KNaSb2O4 (C2) / GGA-PBEsol / bulk modulus: 26 GPa
scheelite lutetium orthovanadate, +1% biaxial strain in the (110) plane / HSE / calculated band gap: 4.12 eV; vs expt.: unstrained LuVO4 (I41/amd): band gap 3.87 eV (luminescence excitation spectra)
B2 CoAl (Pm-3m) / PBEsol+DMFT / largest lasting moment of a d shell in the paramagnet: 0.123 μB / largest instantaneous moment of a d shell: 1.313 μB / mass enhancement of the quasiparticles: 1.369
BaCaSb (P4/nmm) / r²SCAN / lowest optical phonon at the zone centre (negative if imaginary): 44.51 cm⁻¹
Li2LaAlO4 (I-42m), +2.4% biaxial strain in the (110) plane / GGA-PBEsol / volume: 11.4 Å³/atom
Cu2ZnSnSe3S (Cm) / rev-vdW-DF2 (remark: doubtful: it includes the strain energy of another functional's geometry) / formation energy: -0.41 eV/atom
NbZr3C4 (Pmmm) / rev-vdW-DF2 / density of states within about 0.2 eV of the Fermi level: 0.244 states/eV per atom
GaBNP (P3m1), -4.5% biaxial strain in the (10-10) plane / vdW-DF-cx / energy relative to the unstrained cell: 67.13 meV/atom / mean in-plane stress, positive in tension: -21.41 GPa
GeSi5C5Sn (P3m1), +1.6% biaxial strain in the (0001) plane, other dimensions held / PBEsol+D3(BJ) / density of states within about 0.4 eV of the Fermi level: 0.108 states/eV per atom
Ba4Pd2CuAuP4 (Imm2) / LDA / density of states within about 0.4 eV of the Fermi level: 0.341 states/eV per atom
magnesium germanium arsenide (Pna21) / PET-OMat-S (machine-learned potential) / shear modulus (Hill average): 25.25 GPa / Young's modulus (Hill average): 64.94 GPa / highest zone-centre vibration of the computed cell: 281.8 cm⁻¹ / Poisson's ratio (Hill average): 0.286 / longitudinal speed of sound in a polycrystal: 4.593 km/s / transverse speed of sound in a polycrystal: 2.514 km/s
MgZn5S4Te2 (Cm) / r²SCAN / lowest optical phonon at the zone centre (negative if imaginary): 46.12 cm⁻¹ / mean electronic relative permittivity: 5.908 / long-wavelength refractive index (mean over directions): 2.431
AuInSn (F-43m) / WC / formation energy: -0.16 eV/atom
La2SnSe (P4/mmm) / HSE / volume: 32.0 Å³/atom
Fe6SnSi (P4/mmm) / r²SCAN (remark: doubtful: it relaxed to a cell whose proportions differ from the given one's by over 8%) / volume: 12.6 Å³/atom
FeGa2Te4 (P-42m) / r²SCAN (remark: not the ground state) / volume: 30.7 Å³/atom
Ga4AsSb3 (P-4m2) / HSE / calculated band gap: 0.70 eV; vs expt.: GaAs0.25Sb0.75 (alloy, F-43m): band gap 0.68 eV (polycrystal, 300 K, optical)
orthorhombic tridymite (SiO2) (C2221), +1.6% uniaxial strain along [100], other dimensions held / M06-SX / calculated smallest direct gap: 7.890 eV; vs expt.: unstrained SiO2 (P42/mnm): optical gap 8.75 eV (single crystal, 290 K, optical absorption threshold)
Li2AlInSe4 (I-4) / HSE / lowest optical phonon at the zone centre (negative if imaginary): 72.96 cm⁻¹
HfZrRh4 (F-43m) / GGA-PBEsol / lowest optical phonon at the zone centre (negative if imaginary): -93.63 cm⁻¹
gold(I) cyanide (P6mm) / HSE06+D3 / calculated smallest direct gap: 2.925 eV
HfTa2V3C3 (P3m1) / PET-OMat-S (machine-learned potential) (remark: without LO-TO splitting) / highest zone-center phonon frequency: 623 cm-1
hexagonal palladium monotelluride / PET-OMat-S (machine-learned potential) (remark: without LO-TO splitting) / highest zone-center phonon frequency: 168 cm-1
LiScI4 (P2/m) / PBE0-1/3 / calculated band gap: 3.89 eV
HgPtCl6 (C2/m), -3% uniaxial strain along [001] / HSE06+D3 / calculated smallest direct gap: 2.586 eV / energy relative to the unstrained cell: 2.002 meV/atom / uniaxial stress, positive in tension: -0.790 GPa
LiCu6Ge (P-6m2) / HISS / density of states within about 0.2 eV of the Fermi level: 0.193 states/eV per atom
Al2TeSe4 (I4/m) / evGW0@r²SCAN / calculated smallest direct gap: 3.100 eV
Ag2SnSTe2 (P3m1) / HSE (remark: without LO-TO splitting) / highest zone-center phonon frequency: 216 cm-1
rocksalt barium oxide / RPA@r²SCAN / formation energy: -2.81 eV/atom; vs expt.: formation enthalpy -133.4 kcal/mol (rock-salt, 298 K)
lead dioxide (I4/m), -3% uniaxial strain along [110] / HSE / calculated band gap: 1.51 eV; vs expt.: unstrained PbO2 (β, P42/mnm): optical gap 1.7 eV
Pd5Al (C2/m), on the lattice of Pd5Sn / LAK / calculated band gap: 0.00 eV
Ru2AlP (P4/mmm) / PET-MAD-S 1.6 (machine-learned potential) / formation energy: -0.62 eV/atom